Lattice constant c, by material and method

### rucklidgeite (PbBi2Te4) (R-3m)
| source | value | notes |
|---|---|---|
| rVV10 | 42.54 Å | calculated |
| rev-vdW-DF2 | 42.14 Å | calculated |
| r2SCAN+rVV10 | 42.75 Å | calculated |
| expt. | 41.775 Å | powder X-ray diffraction |
| expt. | 41.636 Å | X-ray diffraction |
| expt. | 41.778 Å | powder X-ray diffraction |

### ThNiIn (P-62m)
| source | value | notes |
|---|---|---|
| r2SCAN | 4.154 Å | calculated |
| expt. | 4.117 Å | Fe2P type, along c |

### Yb3Pt4 (R-3)
| source | value | notes |
|---|---|---|
| r2SCAN | 5.64 Å | calculated |
| expt. | 5.629 Å | diffraction |

### KAs4N3O6 (P6/mmm)
| source | value | notes |
|---|---|---|
| r2SCAN+D3(BJ) | 9.314 Å | calculated |
| expt. | 9.486 Å | single crystal, 45 K, synchrotron single-crystal X-ray diffraction |

### LaIrSi3 (I4mm)
| source | value | notes |
|---|---|---|
| PBE | 9.894 Å | calculated |
| PBEsol | 9.817 Å | calculated |
| r2SCAN | 9.871 Å | calculated |
| expt. | 9.839 Å | - |
| expt. | 9.838 Å | diffraction |

### YNi3Ga2 (P6/mmm)
| source | value | notes |
|---|---|---|
| PBE | 3.934 Å | calculated |
| r2SCAN | 3.884 Å | calculated |
| expt. | 4.115 Å | diffraction |

### LiIr (P-6m2)
| source | value | notes |
|---|---|---|
| PBE | 4.392 Å | calculated |
| PBEsol | 4.364 Å | calculated |
| expt. | 4.397 Å | diffraction |
| expt. | 4.399 Å | hexagonal, isostructural to LiRh (P-6m2), powder XRD |

### Tl2O (R-3m)
| source | value | notes |
|---|---|---|
| r2SCAN | 39.44 Å | calculated |
| PBE0 | 39.59 Å | calculated |
| LDA | 37.12 Å | calculated |
| PBEsol | 37.83 Å | calculated |
| HSE06 | 39.62 Å | calculated |
| expt. | 37.67 Å | trigonal |
| expt. | 37.84 Å | anti-CdI2 polytype, rhombohedral |

### Ho2CoGa8 (P4/mmm)
| source | value | notes |
|---|---|---|
| PBE | 11.1 Å | calculated |
| expt. | 10.994 Å | tetragonal Ho2CoGa8 type, 300 K, powder XRD |

### Th5Sn3 (P63/mcm)
| source | value | notes |
|---|---|---|
| r2SCAN | 6.482 Å | calculated |
| expt. | 6.477 Å | diffraction |

### Nd10OSe14 (I41/acd)
| source | value | notes |
|---|---|---|
| PBEsol | 20.5 Å | calculated |
| PBE | 20.84 Å | calculated |
| PBE0 | 20.75 Å | calculated |
| vdW-DF2 | 21.46 Å | calculated |
| r2SCAN | 20.8 Å | calculated |
| expt. | 20.629 Å | 293 K, diffraction |

### SrAgF4 (I4/mcm)
| source | value | notes |
|---|---|---|
| r2SCAN | 11.1 Å | calculated |
| expt. | 11.12 Å | powder, Guinier X-ray diffraction |

### GdCuIn (P-62m)
| source | value | notes |
|---|---|---|
| PBEsol | 3.95 Å | calculated |
| expt. | 3.996 Å | - |

### β-Nb2C (P-31m)
| source | value | notes |
|---|---|---|
| PBEsol | 4.919 Å | calculated |
| r2SCAN | 4.948 Å | calculated |
| expt. | 4.972 Å | hexagonal |

### SrFe2As2 (I4/mmm)
| source | value | notes |
|---|---|---|
| vdW-DF2 | 12.75 Å | calculated |
| r2SCAN | 12.66 Å | calculated |
| PBE0 | 13.02 Å | calculated |
| LDA | 11.06 Å | calculated |
| HSE06 | 13.01 Å | calculated |
| expt. | 12.4 Å | tetragonal, 300 K |

### tetragonal LaOBiS2
| source | value | notes |
|---|---|---|
| PBE+D3(BJ) | 13.9 Å | calculated |
| r2SCAN+D3(BJ) | 13.97 Å | calculated |
| expt. | 13.861 Å | tetragonal layered, CeOBiS2 type, 300 K, synchrotron powder XRD |